Computed values

orthorhombic ordered Hf0.5Ti0.5O2 (Pmc2_1, #26), (1 1 0)-oriented surface, film thickness 7.1 Å | LDA+U | EA: 3.91 eV
Sn3Ge5 (P-43m) | SevenNet-l3i5 (machine-learned potential) | atomic volume: 27.6 A^3/atom
TaNbC2 (P4/mmm), (110) surface, 8.9 Å film | DFT-r2SCAN | DOS within ~0.2 eV of EF: 0.342 states/eV per atom
monoclinic ordered Ta0.6Nb0.4C (C2/m, #12), neutral V_Nb center, supercell size: 30 atoms, reference: pure elements | DFT-PBE (remark: doubtful: it includes the strain energy of another functional's geometry) | formation enthalpy: 3.76 eV
tetragonal RuCuAl4 (I422, #97) | DFT-PBEsol | length of lattice vector a: 5.945 Å | lattice constant c: 5.117 Å
GaSb, (1 1 0)-oriented surface, film thickness 8.6 Å | PBEsol+D3(BJ) (remark: doubtful: it includes the strain energy of another functional's geometry) | surface energy per unit area: 0.82 J m-2
trigonal PtCuAl3 (P3m1, #156), neutral Cu_Al center (next to 3 Cu and 3 Pt), supercell size: 30 atoms, reference: pure elements | DFT-PBE | formation enthalpy: 0.48 eV
zinc-blende AlAs (F-43m), Se substituting for As, 1 in 16 | PBEsol+D3 | calculated largest energy gap near the Fermi level: 1.228 eV | calculated occupied-unoccupied gap: 0.000 eV; vs experiment: undoped AlAs (F-43m): band gap = 2.16 eV
rhombohedral ordered Si0.5Ge0.25Sn0.25 (R3m, #160) | PET-OMat-S (machine-learned potential) | atomic volume: 24.7 A^3/atom
rhombohedral Si2CGe (R3m, #160) | MACE-MPA-0 (machine-learned potential) | E_f: 0.26 eV per atom
tetragonal HfZrGeSiO8 (I-4, #82) | PW91 (remark: doubtful: it includes the strain energy of another functional's geometry) | mixing enthalpy with respect to I-4 Hf2GeSiO8 and I-4 Zr2GeSiO8: -0.097 meV per atom
tetragonal MoGeSi (I4mm, #107), neutral V_Mo center, supercell of 27 atoms | DFT (LDA) | DOS within ~0.4 eV of EF: 0.183 states/eV per atom
rhombohedral CsICl2 (R-3m, #166) | DFT (LDA) | length of lattice vector a: 6.001 Å | lattice constant c: 12.01 Å; vs experiment: a = 6.328, c = 12.216 Å (CsCl2I type, 299 K)
KNa3Cu4Mo4N8 (I-4m2) | PET-OMAD-S (machine-learned potential) | E_f: -0.01 eV per atom
tetragonal SbSe3 (P4/mmm, #123) | DFT-PBEsol | length of lattice vector a: 2.888 Å | lattice constant c: 11.31 Å | volumetric mass density: 6.315 g/cm^3 | mean nearest-neighbor separation: 2.811 Å | smallest interatomic separation: 2.794 Å
Hf2CO (R-3m) | DFT-r2SCAN | DOS within ~0.2 eV of EF: 0.249 states/eV per atom